Computed values

Calculations on MgZn$_{5}$O$_{6}$ [P3m1] with PBE0 yield a calculated widest gap near the Fermi level of 3.376 eV and a calculated gap between filled and empty levels of 3.376 eV.
Calculations on a neutral Hf vacancy in ordered Hf$_{0.5}$Zr$_{0.5}$O$_{2}$ [P-4m2] (simulation box of 24 atoms) with LDA yield a calculated widest gap near the Fermi level of 3.129 eV and a calculated gap between filled and empty levels of 0.000 eV.
Calculations on Zn$_{6}$S$_{5}$Se [P3m1] with PBE yield a calculated widest gap near the Fermi level of 1.627 eV and a calculated gap between filled and empty levels of 1.627 eV.
Calculations on Si substituting for B in BN [I-4m2] (under -2% of biaxial strain in the (001) plane, 6.25% Si) with PBE+D3(BJ) yield a calculated widest gap near the Fermi level of 3.749 eV and a calculated gap between filled and empty levels of 0.000 eV. When undoped BN (hexagonal, P63/mmc) is measured, the band gap is 6.4 eV (approximate).
Calculations on AlNbO$_{4}$ [Pnc2] with HSE06@PBE yield a calculated widest gap near the Fermi level of 5.151 eV and a calculated gap between filled and empty levels of 5.151 eV.
With PBE0@PBE, we obtain for a neutral Cl vacancy in K$_{2}$PdCl$_{4}$ [P4/mmm] (simulation box of 28 atoms) (remark: doubtful) a calculated widest gap near the Fermi level of 2.559 eV. When undoped K2PdCl4 (P4/mmm) is measured, the optical gap is 1.83 eV (single crystal, 8 K, optical absorption).
Calculations on a neutral S-on-Se antisite defect (site 2 of 3) in ZrSSe [P3m1] (simulation box of 36 atoms) with HSE06 yield a calculated widest gap near the Fermi level of 0.901 eV and a calculated gap between filled and empty levels of 0.901 eV. Experiment gives undoped ZrSSe (alloy, P-3m1) a band gap of 1.32 eV (optical absorption).
With HSE06, we obtain for Br replacing O (site 3 of 5) in Zn$_{2}$VAsO$_{7}$ [Cm] (site fraction 1/21) (remark: doubtful) a calculated widest gap near the Fermi level of 2.783 eV.
Calculations on a neutral K vacancy in KTaO3 [Pm-3m] (40-atom cell) with r²SCAN yield a calculated widest gap near the Fermi level of 2.700 eV and a calculated gap between filled and empty levels of 0.000 eV. Experimentally, undoped KTaO3 (perovskite, Pm-3m) has a band gap of 3.5 eV.
Calculations on MnBi$_{2}$Se$_{4}$ [P-1] with r²SCAN (remark: not the ground state) yield a calculated widest gap near the Fermi level of 0.718 eV and a calculated gap between filled and empty levels of 0.718 eV.
Calculations on N substituting for O (site 1 of 2) in HfZrSi2O8 [I-4] (1 in 16) with r²SCAN yield a calculated widest gap near the Fermi level of 2.510 eV and a calculated gap between filled and empty levels of 1.776 eV.
Calculations on neutral interstitial P in ZnPS$_{3}$ [C2/m] (simulation box of 30 atoms) with revPBE+D3(BJ) yield a calculated widest gap near the Fermi level of 1.606 eV and a calculated gap between filled and empty levels of 0.000 eV. Experiment gives undoped ZnPS3 (C2/m) a band gap of 3.4 eV.
With r²SCAN+rVV10, we obtain for As substituting for Se in W4S7Se [P3m1] (1 in 4) a calculated widest gap near the Fermi level of 0.912 eV and a calculated gap between filled and empty levels of 0.000 eV.
Calculations on a neutral Sn-on-Se antisite defect (next to 1 Pt and 2 Sn) in a sheet of Sn$_{2}$ZrPtS$_{4}$Se$_{4}$ (simulation box of 36 atoms) with r²SCAN+rVV10 yield a calculated widest gap near the Fermi level of 0.693 eV and a calculated gap between filled and empty levels of 0.693 eV.
Calculations on a neutral O interstitial in Ga$_{2}$AlAs$_{3}$ [Cm] (simulation box of 30 atoms) with HSE06@PBE yield a calculated widest gap near the Fermi level of 1.928 eV and a calculated gap between filled and empty levels of 1.928 eV.
With HSE03, we obtain for Nb substituting for Hf (next to 2 N and 4 O) in Hf3N2O3 [Cmcm] (1 in 12) a calculated widest gap near the Fermi level of 2.432 eV, a calculated gap between filled and empty levels of 1.254 eV, a net spin moment of the cell of 1 μB and a largest spin moment on one atom of 0.459 μB.